DFT results

Task: estimate the evGW0@r2SCAN result for Cd6STe5 (C222).
Answer: calculated widest gap near the Fermi level 1.331 eV and calculated gap between filled and empty levels 1.331 eV

Q: What does r2SCANh+SOC give for the point defect V$_\text{Te}$[0] in silver indium telluride (P$\bar{4}$m2, #115) (simulation box of 32 atoms)?
A: The calculated widest gap near the Fermi level is 0.740 eV and the calculated gap between filled and empty levels is 0.740 eV.
In the lab, undoped AgInTe2 (I-42d) shows a band gap of 0.96 eV.

Task: estimate the HSE06 result for the point defect W$_\text{Mo}$ in Mo$_3$Se$_4$ (R$\bar{3}$, #148) (1 in every 12 substituted) (remark: doubtful: the cell isn't fully relaxed).
Answer: calculated widest gap near the Fermi level 1.379 eV and calculated gap between filled and empty levels 0.117 eV
Experimentally, undoped Mo3Se4 (Chevrel phase, R-3) has a band gap of 0 eV (a metal, no gap).

Task: estimate the r2SCAN+SOC result for Ti substituting for In (site 1 of 2) in In4Al3N7 (I-4m2) (12.5% Ti).
Answer: calculated widest gap near the Fermi level 1.436 eV and calculated gap between filled and empty levels 0.000 eV

Task: estimate the DD-RSH-CAM result for the point defect Br$_\text{I}$ (next to 1 Ca and 2 Sr) in CaI$_4$Sr (P2/m, #10) (1 in every 16 substituted).
Answer: calculated widest gap near the Fermi level 5.859 eV and calculated gap between filled and empty levels 5.859 eV

Q: What does r2SCAN give for the point defect V$_\text{O}$[0] (3-fold site) in alumina (Cm, #8) (simulation box of 30 atoms)?
A: The calculated widest gap near the Fermi level is 4.458 eV and the calculated gap between filled and empty levels is 4.458 eV.
As measured, undoped Al2O3 (α, R-3c) has a band gap of 8.7 eV (single crystal).

Task: estimate the PBEsol+U result for a neutral Zn-on-Te antisite (site 6 of 7) in HgZn6Te7 (P1) (28-atom cell).
Answer: calculated widest gap near the Fermi level 0.294 eV and calculated gap between filled and empty levels 0.294 eV

Task: estimate the HSE06 result for ScAsO3 (R3m).
Answer: calculated widest gap near the Fermi level 5.659 eV and calculated gap between filled and empty levels 5.659 eV

Q: What does HSE06+D3(BJ) give for the point defect Se$_\text{S}$[0] (site 3 of 4) in S$_4$Se$_2$TiZr$_2$ (Cm, #8) (simulation box of 36 atoms)?
A: The calculated widest gap near the Fermi level is 0.993 eV and the calculated gap between filled and empty levels is 0.993 eV.

Q: What does PBEsol give for the point defect In$_\text{Ge}$ in Ag$_2$BeGeS$_4$ (I$\bar{4}$, #82) (1 in every 4 substituted)?
A: The calculated widest gap near the Fermi level is 1.245 eV and the calculated gap between filled and empty levels is 0.000 eV.

Task: estimate the HISS result for Cu2HgSnTe4 (I-42m).
Answer: calculated widest gap near the Fermi level 0.647 eV and calculated gap between filled and empty levels 0.647 eV

Task: estimate the r2SCAN0 result for Si substituting for Sn in BeAg2SnS4 (I-42m) (1 in 4).
Answer: calculated widest gap near the Fermi level 2.752 eV and calculated gap between filled and empty levels 2.752 eV

Task: estimate the HLE17 result for a neutral S vacancy (site 2 of 3) in SrYBS4 (P21/m) (28-atom cell).
Answer: calculated widest gap near the Fermi level 1.230 eV and calculated gap between filled and empty levels 1.085 eV

Task: estimate the HSE06 result for the point defect V$_\text{Cu}$[0] in CaCuLaSSe$_2$ (Cmcm, #63) (simulation box of 36 atoms) (remark: doubtful: the run may have ended in a false, metastable or unconverged electronic or spin state).
Answer: calculated widest gap near the Fermi level 1.846 eV and calculated gap between filled and empty levels 0.000 eV

Q: What does revTPSS give for Bi1 Br1 Mn1 S2 (C2/m) (remark: not the ground state)?
A: The calculated widest gap near the Fermi level is 0.995 eV and the calculated gap between filled and empty levels is 0.995 eV.

Task: estimate the LDA result for the point defect Sn$_\text{Cr}$ in CrF$_6$K$_2$Na (Fm$\bar{3}$m, #225) (1 in every 4 substituted).
Answer: calculated widest gap near the Fermi level 0.837 eV and calculated gap between filled and empty levels 0.286 eV

Q: What does r2SCAN+D3(BJ) give for Ga substituting for Si in SiTe (Cmc21) (1 in 24)?
A: The calculated widest gap near the Fermi level is 0.420 eV and the calculated gap between filled and empty levels is 0.000 eV.
When undoped SiTe (amorphous) is measured, the optical gap is 1.24 eV (mobility edge to mobility edge transition, pump-probe reflectivity).

Task: estimate the HISS result for the point defect Fe$_\text{Sn}$ in strontium orthostannate (P4$_2$/ncm, #138) (1 in every 4 substituted).
Answer: calculated widest gap near the Fermi level 2.083 eV, calculated gap between filled and empty levels 2.083 eV, net spin moment of the cell 4 μB and largest spin moment on one atom 3.554 μB
When undoped Sr2SnO4 (Cmce) is measured, the optical gap is 4.6 eV (roughly, at an unstated temperature, by optical absorption).

Task: estimate the GW (G0W0@PBEsol) result for Al$_3$GaMg$_2$O$_8$ (Cm, #8).
Answer: calculated widest gap near the Fermi level 6.432 eV and calculated gap between filled and empty levels 6.432 eV

Q: What does mBEEF give for the point defect Ga$_\text{Zn}$ (site 2 of 2) in MnTe$_4$Zn$_3$ (P$\bar{4}$2m, #111) (1 in every 12 substituted) (remark: doubtful: the moment doesn't fit the electron count, so bands are partly filled on this k-mesh)?
A: The calculated widest gap near the Fermi level is 0.784 eV and the calculated gap between filled and empty levels is 0.000 eV.

Q: What does AK13 give for 4H-tin disulfide?
A: The calculated widest gap near the Fermi level is 2.186 eV and the calculated gap between filled and empty levels is 2.186 eV.
In the lab, SnS2 (P63mc) shows a band gap of 2.22 eV (4-layer polytype, optical absorption).

Task: estimate the HSE06 result for the point defect Cl$_\text{O}$ in CoNbO$_6$Sr$_2$ (Fm$\bar{3}$m, #225) (1 in every 24 substituted) (remark: doubtful).
Answer: calculated widest gap near the Fermi level 0.419 eV

Q: What does r2SCAN give for the point defect N$_\text{O}$ (6-fold site) in Fr$_3$MnO$_4$ (Imm2, #44) (1 in every 16 substituted)?
A: The calculated widest gap near the Fermi level is 0.929 eV and the calculated gap between filled and empty levels is 0.554 eV.

Task: estimate the LDA result for As$_3$Ga$_7$InP$_5$ (Pm, #6).
Answer: calculated widest gap near the Fermi level 0.720 eV and calculated gap between filled and empty levels 0.720 eV

Task: estimate the HSE06 result for GaIn$_6$P$_6$Sn (P1, #1) (near pair).
Answer: calculated widest gap near the Fermi level 0.800 eV and calculated gap between filled and empty levels 0.800 eV

Task: estimate the HSE06 result for the point defect Ga$_\text{Zn}$ (site 2 of 3) in modified spinel zinc silicate (1 in every 8 substituted).
Answer: calculated widest gap near the Fermi level 3.603 eV and calculated gap between filled and empty levels 0.000 eV
As measured, undoped Zn2SiO4 (willemite, R-3) has a band gap of 5.4 eV.

Q: What does HSE06 give for the point defect V$_\text{Ga}$[0] (site 3 of 6) in AlAs$_6$Ga$_6$P (R3m, #160) (simulation box of 42 atoms)?
A: The calculated widest gap near the Fermi level is 0.642 eV and the calculated gap between filled and empty levels is 0.000 eV.

Task: estimate the HISS result for the point defect B$_\text{C}$ (site 6 of 8) in C$_8$Si$_7$Ti (Cm, #8) (1 in every 16 substituted).
Answer: calculated widest gap near the Fermi level 1.881 eV, calculated gap between filled and empty levels 1.881 eV, net spin moment of the cell 1 μB and largest spin moment on one atom 0.291 μB

Q: What does DD-r2SCANH give for the point defect O$_\text{N}$ (site 3 of 3) in B$_3$N$_2$P (C222, #21) (1 in every 8 substituted)?
A: The calculated widest gap near the Fermi level is 2.118 eV, the calculated gap between filled and empty levels is 2.118 eV, the net spin moment of the cell is 1 μB and the largest spin moment on one atom is 0.125 μB.

Task: estimate the PBEsol result for the point defect As$_\text{Ga}$ in orthorhombic lanthanum gallate (1 in every 8 substituted).
Answer: calculated widest gap near the Fermi level 2.779 eV and calculated gap between filled and empty levels 2.779 eV
When undoped LaGaO3 (orthorhombic perovskite, Pnma) is measured, the band gap is 4.4 eV.

Task: estimate the r2SCANh result for the point defect S$_\text{Se}$[0] in Ge$_4$S$_2$SeTe (R3m, #160) (simulation box of 32 atoms).
Answer: calculated widest gap near the Fermi level 0.782 eV and calculated gap between filled and empty levels 0.782 eV

Q: What does PBEsol give for the point defect V$_\text{Ga}$[0] (site 1 of 8) in As$_3$Ga$_8$P$_5$ (P1, #1) (simulation box of 32 atoms)?
A: The calculated widest gap near the Fermi level is 1.093 eV and the calculated gap between filled and empty levels is 0.000 eV.